1. lanthanum oxytelluride (La2O2Te) (I4/mmm), +2.25% uniaxial strain along [110]: LAK calculated minimum direct band gap 2.644 eV
2. calcium fluoride (CaF2) (Fm-3m), -1.5% uniaxial strain along [110]: HSE06 calculated minimum direct band gap 9.723 eV [measured: unstrained CaF2 (Fm-3m): smallest direct gap = 12.1 eV (far-UV reflectance)]
3. Rb2TlI3 (Immm): HISS+SOC calculated minimum direct band gap 3.808 eV, shear modulus (VRH average) 5.58 GPa, polycrystalline Young's modulus (Hill) 14.48 GPa, Poisson's ratio (Voigt–Reuss–Hill average) 0.298, polycrystalline longitudinal elastic wave velocity vl 2.112 km s⁻¹, speed of sound (shear waves, polycrystal) 1.132 km s⁻¹
4. anhydrite (calcium sulphate) (Cmcm), -1.6% uniaxial strain along [100]: PBEsol calculated minimum direct band gap 6.624 eV
5. ordered In0.25Al0.75P0.5As0.5 (Amm2), +3.6% uniaxial strain along [100], other dimensions held: HSE06 calculated minimum direct band gap 2.060 eV
6. CaSc2B2O7 (R32), at 2 GPa: PBEsol calculated minimum direct band gap 4.900 eV
7. theta-aluminum oxide, +2% biaxial strain in the (001) plane, other dimensions held: CAM-B3LYP calculated minimum direct band gap 9.845 eV [measured: unstrained Al2O3 (hR10, R-3c): band gap = 8.7 eV (ceramic, >99% purity)]
8. InGaAlN3 (Cm), +1.6% biaxial strain in the (010) plane, other dimensions held: LDA calculated minimum direct band gap 1.204 eV
9. NaIrS2 (R3m): PBEsol0 calculated minimum direct band gap 2.731 eV
10. SrSnHgO2Br2 (Cm), on the lattice of SrSnHgO2Cl2: HSE12s calculated minimum direct band gap 3.221 eV
11. AgGaS2 (Cc), on the lattice of AuGaS2: r2SCAN calculated minimum direct band gap 1.581 eV [measured: unstrained AgGaS2 (I-42d): band gap = 2.64 eV (optical absorption edge)]
12. Mg2Cd2SSe3 (P3m1), +2% biaxial strain in the (11-20) plane: HSE06 calculated minimum direct band gap 2.075 eV
13. GaAl2PAs2 (P3m1), -1.2% biaxial strain in the (0001) plane: PBEsol calculated minimum direct band gap 1.422 eV
14. ordered CsK1.5Na0.5H2Cl (C2): PBEsol calculated minimum direct band gap 2.486 eV
15. B4 magnesium selenide, +2% biaxial strain in the (0001) plane: RS-DDH calculated minimum direct band gap 3.996 eV [measured: unstrained MgSe (zinc blende, F-43m): band gap = 4.05 eV (300 K)]
16. ordered In0.5Ga0.5BN2 (I-42m): HSE06 calculated minimum direct band gap 3.301 eV
17. chalcopyrite Ga0.5Al0.5N, +1.6% biaxial strain in the (100) plane: HSE06 calculated minimum direct band gap 4.061 eV
18. Hf3SSe5 (P3m1): r2SCAN0 calculated minimum direct band gap 2.989 eV
19. post-perovskite calcium tin oxide, -2% uniaxial strain along [100]: r2SCAN0 calculated minimum direct band gap 5.719 eV
20. Gd2S3-type Sc2O3 (Pnma): HISS calculated minimum direct band gap 4.787 eV [measured: Sc2O3 (Ia-3): band gap = 6.0 eV (approximate)]
21. ordered Sc0.8Al0.2N (I4/m): HISS+SOC calculated minimum direct band gap 2.855 eV, reciprocal of the direction-averaged inverse hole effective mass 0.385 mₑ
22. Ba2SrPbSe4 (P2/m), +0.75% biaxial strain in the (001) plane: HSE06 calculated minimum direct band gap 2.936 eV
23. cadmium orthogermanate (Cd2GeO4) (C2/m): AM05 calculated minimum direct band gap 0.624 eV
24. Li2ScTlS2Se2 (P1), -2.25% uniaxial strain along [010]: DD-r2SCANH calculated minimum direct band gap 3.311 eV